DFT results

compound & symmetry & method & result & experimental value \\
\hline
tetragonal Mg$_{4}$ScO$_{4}$N & I4/mmm & r2SCAN & density 3.71 g/cm³; cohesive energy 5.47 eV/atom & - \\
Ca3PN & Pnma & r2SCAN+rVV10 & volume 20.6 Å³ per atom & Ca3PN (Pm-3m): volume = 21.16 Å³/atom (diffraction) \\